compound & space group & system & functional & remark & result & measured \\
\hline
indium & Im-3m & - & GGA-PBEsol & - & V/N 25 Å^3/atom & In (I4/mmm): volume = 26.02 Å³/atom (diffraction) \\
Cd₂SSe (11-20) surface & P3m1 & film thickness 4.3 Å & PET-OMAD-S (machine-learned potential) & - & surface formation energy 0.3 J m⁻² & - \\
MgZnO2 & P3m1 & (11-20) surface, 6.5 Å film & GGA-PBEsol & - & average nearest-neighbor distance 1.909 Å; slab thickness between the outermost nuclei 5.000 Å; minimum distance between any two atoms 1.870 Å & - \\
chalcopyrite ZnGeAs2 & I-42d & - & GGA-PBE & - & highest zone-center phonon frequency of the computed cell 256.6 cm-1 & - \\
Ba₂ZrPbO₆ & Fm-3m & - & GGA-PBE & - & arithmetic mean of the Voigt and Reuss shear moduli 77.21 GPa; modulus of elasticity (Hill average) 193.0 GPa; elastic stiffness c11 245.8 GPa; elastic stiffness c12 70.17 GPa; elastic stiffness c44 70.86 GPa & - \\
Na₂TaNbO₆ & R-3 & - & rVV10 & doubtful: it includes the strain energy of another functional's geometry & enthalpy of formation -2.8 eV per atom & - \\
TiNbAlC & P-6m2 & - & PET-OMAD-S (machine-learned potential) & - & V/N 14 Å^3/atom & - \\
hexagonal molybdenum ditelluride & - & two-dimensional structure, layer count 3 & LDA & - & CBM depth below vacuum 4.2 eV & MoTe2 (P63/mmc): electron affinity = 4.14 eV (film, 5.6 nm, UPS valence edge combined with the Tauc gap) \\
PbCdTe₂ & R-3m & - & GGA-PBEsol & - & electronic density of states near the Fermi level (within about 0.4 eV) 0.168 states/eV per atom & - \\
CuPt-type InGaP₂ (11-20) surface & - & film thickness 6.0 Å & r²SCAN & - & CBM depth below vacuum 4.7 eV & - \\
hcp cobalt (10-10) surface & - & film thickness 13.0 Å & GGA-PBEsol & - & work function Φ 3.9 eV & Co (P63/mmc): work function = 5 eV (approximate mid-value of reported values) \\
ZrNb₅CN₅ & P3m1 & O atom occupying a N lattice site (site 5 of 5), 20% O doping & MS2 & - & electronic density of states near the Fermi level (within about 0.4 eV) 0.270 states/eV per atom & - \\
B5N3As2 & R3m & neutral B-on-As antisite (site 2 of 2), 40-atom cell, from the pure elements & PET-MAD-S 1.6 (machine-learned potential) & - & defect formation enthalpy ΔH_f -1.5 eV & - \\
PdCo₂ & P-3m1 & - & GGA-PBE & - & V/N 13 Å^3/atom & - \\
HfTiGe₂Si₂ (100) surface & C2 & film thickness 8.7 Å & PET-OMat-S (machine-learned potential) & - & surface formation energy 1.4 J m⁻² & - \\
SnPbSi2Ge4 & Fmm2 & - & GGA-PBEsol & - & mean interatomic distance between lead and its 4 nearest neighbouring atoms 2.649 Å & - \\
corundum-type indium oxide (0001) surface & R-3c & film thickness 12.1 Å & r²SCAN & - & surface formation energy 1.4 J m⁻² & - \\
MoSiC2 & P63mc & (11-20) surface, 6.2 Å film & GGA-PBEsol & - & work function Φ 4.8 eV & - \\
Ca2TeSe & P4/mmm & - & HSE06@PBE & - & computed band-gap energy 2.6 eV & - \\
tungsten disulfide & - & two-dimensional structure & PBE+SOC & - & CBM depth below vacuum 3.8 eV & - \\
TiSnSe4 & C2/m & sheet, 2 layers & GGA-PBEsol & - & work function Φ 5.8 eV & - \\
AlIn2Ga5As8 & Cm & - & r²SCAN & - & mean interatomic distance between indium and its 4 nearest neighbouring atoms 2.600 Å; mean interatomic distance between aluminum and its 4 nearest neighbouring atoms 2.475 Å & - \\
FeNi₂ (110) surface & I4/mmm & film thickness 8.9 Å & LDA & doubtful & spin polarization near E_F -70.08 % & - \\
L10 MnGa (110) surface & P4/mmm & film thickness 7.6 Å & GGA-PBE & - & electronic density of states near the Fermi level (within about 0.2 eV) 0.756 states/eV per atom; spin polarization near E_F 7.51 %; highest spin magnetic moment among all atomic sites 2.932 μ_B & - \\